Task: estimate the r²SCAN result for AlAu₃CuGa₃Zr₄ in R3m.
Answer: atomic volume 19.9 Å³/atom

Task: estimate the GGA-PBEsol result for AlC₃MoNbTa in Pm.
Answer: atomic volume 11.5 Å³/atom

Q: What does r²SCAN give for HfTiCu3 in P4/nmm?
A: The atomic volume is 14.6 Å³/atom.

Q: What does GGA-PBEsol give for Hf₁₂IrPt₃ in Fm3̄?
A: The atomic volume is 18.8 Å³/atom.

Task: estimate the PET-OMat-S (machine-learned potential) result for BaIS in C2/m.
Answer: atomic volume 38.5 Å³/atom

Q: What does GGA-PBEsol give for In₂N₄SiZn in Fmm2?
A: The atomic volume is 12.7 Å³/atom.

Q: What does r²SCAN+D3(BJ)-ATM give for Ag2GeS3 in Cc?
A: The atomic volume is 21.9 Å³/atom.
Measurements on Ag2GeS3 (Cmc21) find a volume of 22.06 Å³/atom (diffraction).

Task: estimate the PET-OMat-S (machine-learned potential) result for In6Te4Se3S in P1.
Answer: atomic volume 28.9 Å³/atom

Task: estimate the GGA-PBEsol result for BeGeLiNaSe₄ in I4̄.
Answer: atomic volume 22.7 Å³/atom

Task: estimate the GGA-PBEsol result for GeLu₂O₇Sn in Imma.
Answer: atomic volume 11.6 Å³/atom

Task: estimate the r²SCAN result for RhCo8 in I4/mmm.
Answer: atomic volume 11.3 Å³/atom

Q: What does PET-OMAD-S+D3(BJ) (machine-learned potential) give for InGa2Al3Sb2P4 in P1?
A: The atomic volume is 22.9 Å³/atom.

Task: estimate the EAM (force field) result for Ag₃CoTi₄ in P4/mmm (remark: doubtful: it relaxed to a cell whose proportions differ from the given one's by over 8%).
Answer: atomic volume 16.9 Å³/atom

Q: What does PET-OMat-S (machine-learned potential) give for AlAu₄Ti₃ in I4/mmm?
A: The atomic volume is 17.1 Å³/atom.

Q: What does r²SCAN give for Ir₃RhTa₁₂ in Fm3̄?
A: The atomic volume is 17.0 Å³/atom.

Q: What does r²SCAN give for MgAg2Cu in I4/mmm?
A: The atomic volume is 16.0 Å³/atom.

Task: estimate the r²SCAN+D3(BJ) result for Se₄TeZr in P2/m.
Answer: atomic volume 26.8 Å³/atom

Q: What does MACE-MPA-0 (machine-learned potential) give for Ni₃Rh₄Sn in I4/mmm?
A: The atomic volume is 13.7 Å³/atom.

Task: estimate the GGA-PBEsol result for YRhZn in P-62m.
Answer: atomic volume 18.3 Å³/atom

Q: What does GGA-PBEsol give for Cr₂Fe in Fmmm?
A: The atomic volume is 11.0 Å³/atom.

Task: estimate the r²SCAN result for rocksalt lead(II) selenide in Fm3̄m.
Answer: atomic volume 29.5 Å³/atom
In the lab, PbSe (Fm-3m) shows a volume of 28.45 Å³/atom (120 K, diffraction).

Task: estimate the GGA-PBEsol result for Sc₄SeTe₃ in C2/m.
Answer: atomic volume 23.3 Å³/atom

Task: estimate the MACE-MPA-0 (machine-learned potential) result for Ge₂Rh₂Tb in I4/mmm.
Answer: atomic volume 17.8 Å³/atom
In experiments on it, the volume is 17.43 Å³/atom (diffraction).

Q: What does r²SCAN give for FeHf₂LiO₆ in R3?
A: The atomic volume is 11.4 Å³/atom.